Calculated properties

* NbW₂MoS₈ [Pmm2, #25], +1% biaxial strain in the (010) plane: DFT-LDA density of states within about 0.4 eV of the Fermi level 0.226 states/eV per atom
* InAlSe3 [R32]: SevenNet-l3i5 (machine-learned potential) lowest optical phonon at the zone centre (negative if imaginary) 43.21 cm⁻¹
* FeReO₅ [P4/n, #85]: PBE+U largest spin moment on one atom 4.200 μB
* zincblende Si₀.₅Ge₀.₅, at 2 GPa: GGA-PBEsol calculated smallest direct gap 1.816 eV
* Ag [Im-3m]: SCC-DFTB (tight binding) density of states within about 0.2 eV of the Fermi level 0.350 states/eV per atom, mean Fermi velocity 11.51 10⁵ m/s, energy relative to the R-3m structure 6.82 meV/atom
* W₆Mo [Fmmm, #69], -2% biaxial strain in the (010) plane: GGA-PBEsol density of states within about 0.2 eV of the Fermi level 0.491 states/eV per atom, energy relative to the unstrained cell 23.04 meV/atom, mean in-plane stress, positive in tension -12.11 GPa
* MoSn₂Te₆ [R3̄, #148]: DFT-LDA volume 28.8 Å³/atom
* dhcp Al, started as P63/mmc: MACE-MPA-0 (machine-learned potential) shear modulus (Hill average) 24.97 GPa, Young's modulus (Hill average) 67.86 GPa, energy relative to the fcc structure 8.83 meV/atom; vs experimental value: Al (Fm-3m): Young's modulus 70 GPa (thin rod); Al (fcc, Fm-3m): shear modulus 25 GPa (298 K)
* LaRh3 [R-3m]: GGA-PBEsol density of states within about 0.4 eV of the Fermi level 0.941 states/eV per atom
* cubic Rb₂AgSbCl₆, +1.2% biaxial strain in the (111) plane: DFT-LDA hole mass (harmonic mean over directions) 0.319 m_e, energy relative to the unstrained cell 0.738 meV/atom, mean in-plane stress, positive in tension 0.391 GPa
* MnFe₃Pd₂Pt₂ [P4mm, #99], -2.4% uniaxial strain along [001]: GGA-PBE lattice constant a 2.782 Å, lattice constant c 14.56 Å, density 12.16 g/cm³, mean distance to the nearest neighbour 2.672 Å, shortest distance from Pd to its first shell of neighbours 2.660 Å, longest distance from Pd to its first shell of neighbours 2.782 Å
* ReSTe [P6₃mc, #186]: GGA-PBEsol density of states within about 0.2 eV of the Fermi level 0.768 states/eV per atom
* GaGe₂SbSe₅ [P3m1, #156]: HSEsol calculated smallest direct gap 0.565 eV
* ordered Sn₀.₁₂₅Si₀.₈₇₅C [Cm, #8], -0.5% biaxial strain in the (001) plane: GGA-PBEsol hole mass (harmonic mean over directions) 0.627 m_e, energy relative to the unstrained cell 0.928 meV/atom, mean in-plane stress, positive in tension -2.634 GPa
* PtIn₂ [Fm3̄m, #225]: PET-MAD-S 1.6 (machine-learned potential) volume 21.9 Å³/atom; vs experimental value: volume 21.37 Å³/atom (diffraction)
* ZrS2 [Pca21]: GGA-PBEsol (remark: doubtful) mean electronic relative permittivity 13.47, long-wavelength refractive index (mean over directions) 3.670; vs experimental value: ZrS2 (P-3m1): electronic permittivity 9.23 (in the basal plane, infrared reflectivity), refractive index 1.74 (at 589 nm, least principal value)